Computed values

Task: estimate the HSE06 result for Ca2V2O7 [P-1].
Answer: calculated band gap 4.55 eV
Experiment gives it a band gap of 2.67 eV (powder, UV-visible absorption edge).